First-principles data

crystal; symmetry; case; experiment; method; result
Na2Zn2CSe; P4mm; -; -; WC; hole effective mass (harmonic mean over directions) 0.763 mₑ
Li4Cl3Br; Cmmm; -3% uniaxial strain along [100]; -; GGA-PBE; "E_strain 3.162 meV/atom; uniaxial stress (tension positive) -1.711 GPa"
GeO2; I41/amd; -; GeO2 (P42/mnm): volume 9.26 Å³/atom (diffraction); DFT-LDA; mean atomic volume 10.1 Å³/atom
Hf4CN2; I-4m2; -; -; PET-OMat-S (machine-learned potential); "C44 119.5 GPa; ν (Hill average) 0.248; longitudinal acoustic velocity (polycrystalline average) 5.471 km/s; aggregate shear-wave velocity VS 3.165 km/s; Debye temperature ΘD from the average sound velocity 438.6 K"
CuCl; I41/amd; -; CuCl (P63mc): volume 21.25 Å³/atom (diffraction); GGA-PBEsol; mean atomic volume 20.2 Å³/atom
Pb3Ti2SnO9; Cm; -; -; HSEsol; calculated Eg 3.34 eV
CdRh2O4; Fd-3m; -; -; GGA-PBEsol; calculated direct band gap 0.746 eV
diopside (CaMgSi2O6); C2/c; uniaxially strained by -1.5% along [010]; -; PBE0@PBE; calculated Eg 7.59 eV